Computed values

We ran PW91 on MgLa6Al [P4/mmm] (+3% uniaxial strain along [001], other dimensions held) and found that its calculated energy gap is 0.00 eV.

When BaPbSi2O6 [Amm2] is calculated with PBE0@PBE, the calculated energy gap is 4.89 eV.

When an atomically thin sheet of Nb2WMoS6Se2 is calculated with DFT-LDA, the calculated energy gap is 0.00 eV.

When NaO [P4/mmm] is calculated with r2SCAN+rVV10, the calculated energy gap is 0.00 eV.

When SrCaPI [Pmm2, orthorhombic] (at 1.5 GPa) is calculated with HSE06 hybrid DFT, the calculated energy gap is 1.54 eV.

When GaAlN2 [P4/mmm] is calculated with PBE0@PBE, the calculated energy gap is 3.10 eV.

We ran MS2 on TaSbSe5 [I4mm, tetragonal] and found that its calculated energy gap is 0.00 eV.

We ran PBE+U on K3NaMnCl6 [R-3c, rhombohedral] (ferromagnetic (0001) planes stacked antiferromagnetically) and found that its calculated energy gap is 4.51 eV.

When BeCd2ZnSe4 [Pm, monoclinic] is calculated with HSE06@PBE, the calculated energy gap is 1.74 eV.

When Bi3SbTe6 [R3m] is calculated with PBE+D3, the calculated energy gap is 0.16 eV.

We ran PBE0 on tetragonal PbTiO3 [P4mm] (-1.6% biaxial strain in the (110) plane) and found that its calculated energy gap is 3.55 eV.

Experimentally, unstrained GeO2 (amorphous) has an optical gap of 5.6 eV (absorption edge, fused glass). We ran DFT (PBE) on GeO2 [C2/c, monoclinic] (under biaxial strain of -0.8% in the (001) plane) and found that its calculated energy gap is 3.41 eV.

In experiments on unstrained Y2O3 (Ia-3), the band gap is 5.6 eV (approximate). When Y2O3 [R-3c, rhombohedral] (in the unit cell of In2O3) is calculated with HSE06 hybrid DFT, the calculated energy gap is 6.36 eV.

When an atomically thin sheet of Hf3SSe5 is calculated with HSE06 hybrid DFT, the calculated energy gap is 1.18 eV.

Experimentally, SiO2 (P42/mnm) has an optical gap of 8.75 eV (single crystal, 290 K, optical absorption threshold). We ran DFT-LDA on rutile-type SiO2 and found that its calculated energy gap is 5.01 eV.

As measured, HfO2 (amorphous) has a band gap of 5.7 eV (electron energy loss spectroscopy). When c-HfO2 is calculated with HSE06@PBE, the calculated energy gap is 5.53 eV.

We ran DFT (PBEsol) on HfSnO4 [Cmmm, orthorhombic] (uniaxially strained by +1.2% along [001]) and found that its calculated energy gap is 2.24 eV.

When Ba0.5Sr0.5TiO3 (alloy, Pm-3m) is measured, the optical gap is 3.05 eV (film, spin-coated at 5500 rpm on Si(100), annealed 850 C, reflectance Tauc plot). We ran GW (G₀W₀@PBE) on BaSrTi2O6 [Pm, monoclinic] (uniaxially strained by +3% along [100]) and found that its calculated energy gap is 3.51 eV.

When InGa3S4 [P3m1] (on the lattice of InGa3Se4) is calculated with PBE+D3, the calculated energy gap is 0.67 eV.

When In3NAsSb [P3m1] (at 0.5 GPa) is calculated with r2SCAN meta-GGA, the calculated energy gap is 0.00 eV.

We ran HSE06@PBE on Ag2AlInTe4 [I-4] (-0.8% biaxial strain in the (001) plane) and found that its calculated energy gap is 1.42 eV.

Experiment gives unstrained NaI (rock salt, Fm-3m) a band gap of 5.9 eV (mostly low-temperature values). When B1 NaI (under biaxial strain of +1.6% in the (110) plane) is calculated with GW (G₀W₀@LDA), the calculated energy gap is 5.55 eV.

When HfSn3O8 [C222, orthorhombic] (under biaxial strain of -2.25% in the (001) plane) is calculated with r2SCAN meta-GGA, the calculated energy gap is 3.28 eV.

As measured, unstrained GeBi4Te7 (layered, alternating Bi2Te3 quintuple and GeBi2Te4 septuple layers, PbBi4Te7 type, P-3m1) has a band gap of 0.17 eV (single crystal, 23 K, ARPES). When GeBi4Te7 [P-3m1, trigonal] (uniaxially strained by -1% along [0001]) is calculated with rev-vdW-DF2, the calculated energy gap is 0.39 eV.

When GeC4Si3 [P3m1] (at 5 GPa) is calculated with RPBE+D3(BJ), the calculated energy gap is 1.35 eV.

When a sheet of Sn2SeTe (+3% biaxial strain in its plane) is calculated with HSE06@PBE, the calculated energy gap is 1.28 eV.

We ran DFT (PBE) on NbCoPb [F-43m, cubic] (under biaxial strain of +1.5% in the (110) plane) and found that its calculated energy gap is 0.87 eV.

We ran LAK on Sr2TiSnO6 [P4/mmm] (on the lattice of Ba2TiSnO6) and found that its calculated energy gap is 2.25 eV.

When PbSnO3 (Fd-3m) is measured, the band gap is 2.8 eV (powder, UV-vis diffuse reflectance). When cubic perovskite PbSnO3 [Pm-3m, cubic] is calculated with HSEsol, the calculated energy gap is 3.01 eV.

In experiments on Mn2SeTe (alloy, P63mc), the band gap is 2.7 eV (film, UV-visible optical transmission). We ran AM05 on Mn2SeTe [P-6m2, hexagonal] (-3.6% [0001] uniaxial strain, lateral dimensions fixed) and found that its calculated energy gap is 0.00 eV.

We ran DFT (PBE) on Zn2SSe [P-4m2, tetragonal] and found that its calculated energy gap is 1.67 eV.

When PbSiP2 [R3m] (at 4 GPa) is calculated with WC, the calculated energy gap is 0.00 eV.